NaCrSi2O6 (space group C2/c)
functional: r2SCANh
calculated VBM–CBM gap: 4.34 eV

CeRh3 (space group Pm-3m)
functional: r2SCAN+rVV10
mean atomic volume: 16.2 Å^3/atom
measured: volume = 16.28 Å³/atom (diffraction)

CsCl-type TlBr
functional: r2SCAN0
B0: 24 GPa
measured: bulk modulus = 22.5 GPa (single crystal, 293 K, from single-crystal elastic constants)

NH6AsO4 (space group I-42d)
functional: LDA
remark: of the electrons alone, at long wavelengths
index of refraction: 1.63
refractive index anisotropy (Δn): 0.0999
measured: refractive index = 1.5217 (tetragonal, at 589 nm, along c)

orthorhombic SiS2
functional: HSE
a-axis lattice constant: 6.185 Å
length of lattice vector b: 11.093 Å
c: 5.557 Å
measured: a = 5.564 Å (structure determination, on the paper's own axes)

TbMnO3 (space group Pnma)
functional: r2SCAN+rVV10
a-axis lattice constant: 5.807 Å
length of lattice vector b: 7.359 Å
c: 5.252 Å
measured: a = 5.302, b = 5.856, c = 7.4 Å (orthorhombic distorted perovskite, 300 K, Pbnm setting, powder neutron diffraction, on the paper's own axes)

monoclinic NdPO4
functional: optB88-vdW
B0: 123 GPa
measured: bulk modulus = 127 GPa (polycrystal)

half-Heusler HfNiSn (space group F-43m)
functional: revPBE
mean atomic volume: 19.5 Å^3/atom
measured: volume = 18.77 Å³/atom (diffraction)

diamond cubic Si
functional: optB86b-vdW
remark: the same as without the splitting, since it has no polar mode
highest phonon frequency as q → 0 including the nonanalytic term: 506 cm⁻¹
measured: zone-centre LO phonon = 521 cm⁻¹ (diamond, 298 K, Raman scattering)

Rb2ZrF6 (space group P-3m1)
functional: BEEF-vdW
calculated VBM–CBM gap: 6.86 eV

AlB2-type UB2
functional: B3LYP
mean atomic volume: 11.6 Å^3/atom
measured: volume = 11.28 Å³/atom (diffraction)

Ba3P3O10Cl (space group Pca21)
functional: rVV10
calculated VBM–CBM gap: 4.95 eV